{"formula": "Hf1 O4 W1", "sg": "Cmmm, #65", "xc": "PBEsol", "density of states within about 0.2 eV of the Fermi energy [states/eV per atom]": 0.708}
{"formula": "Co2 F10 Mg1 Zn1", "sg": "C2, #5", "xc": "LAK", "highest spin magnetic moment among all atomic sites [μ_B]": 3.283}
{"formula": "ZrGeO4", "sg": "P21/m", "xc": "PBEsol", "ΔE_f [eV atom⁻¹]": -2.6}
{"formula": "Hf4S7Se", "sg": "Pm", "xc": "PBE+D3(BJ)", "average volume per atom [Å3/atom]": 22}
{"formula": "Al4 As1 N1 P2", "sg": "R3m, #160", "xc": "LDA", "calculated band-gap energy [eV]": 0.0}
{"formula": "As2 Ga3 P1", "sg": "I-4m2, #119", "xc": "PBEsol", "lattice parameter along the a axis [Å]": 3.954, "unit-cell edge length c [Å]": 16.73, "density [g cm⁻³]": 4.951, "nearest-neighbor distance averaged over all atoms [Å]": 2.410}
{"formula": "Sb2 Zn3", "sg": "Pn-3m, #224", "xc": "r2SCAN", "remark": "doubtful", "density of states within about 0.2 eV of the Fermi energy [states/eV per atom]": 0.239}
{"formula": "cubic K3Sb", "sg": "Fm-3m", "xc": "LDA", "average volume per atom [Å3/atom]": 34, "expt.": "volume = 38.29 Å³/atom (diffraction)"}
{"formula": "Cr4 Mg1 O8", "sg": "F-43m, #216", "case": "nonmagnetic calculation", "xc": "revPBE", "remark": "doubtful: it includes the strain energy of another functional's geometry", "total energy with respect to the ferromagnetically initialized calculation [meV per Cr atom]": 602.6}
{"formula": "Ca2CdZnS4", "sg": "P4/mmm", "xc": "SevenNet-l3i5 (machine-learned potential)", "remark": "without LO-TO splitting", "highest phonon wavenumber at q = 0 (without LO–TO splitting) [cm⁻¹]": 290}
{"formula": "NiAs-type VS", "xc": "MACE-MPA-0 (machine-learned potential)", "average volume per atom [Å3/atom]": 13, "expt.": "volume = 14.21 Å³/atom (diffraction)"}
{"formula": "Nb1 O4 W1", "sg": "I-4m2, #119", "case": "+0.8% (001) biaxial strain", "xc": "PBE", "density of states within about 0.2 eV of the Fermi energy [states/eV per atom]": 0.258, "ΔE vs. the undeformed cell [meV/atom]": 3.146, "average in-plane stress (tensile positive) [GPa]": 5.779}
{"formula": "La1 O6 Pb2 Ta1", "sg": "C2/m, #12", "case": "-1.5% (001) biaxial strain", "xc": "PBE", "orientationally averaged effective hole mass (harmonic average) [m₀]": 0.843}
{"formula": "Cd1 Mg1 S2", "sg": "R-3m, #166", "xc": "PBE+SOC", "calculated lowest direct bandgap [eV]": 1.539}
{"formula": "4H-ZnS", "sg": "P63mc", "case": "started as P63mc (form 1)", "xc": "optB88-vdW", "ΔE_f [eV atom⁻¹]": -1.0, "expt.": "ZnS (F-43m): formation enthalpy = -206.1 kJ/mol, or -1.068 eV/atom"}
{"formula": "N1 V4", "sg": "Pm-3m, #221", "xc": "SevenNet-0 (machine-learned potential)", "lowest q = 0 optical phonon frequency ν_opt (minus sign if imaginary) [cm⁻¹]": 102.8}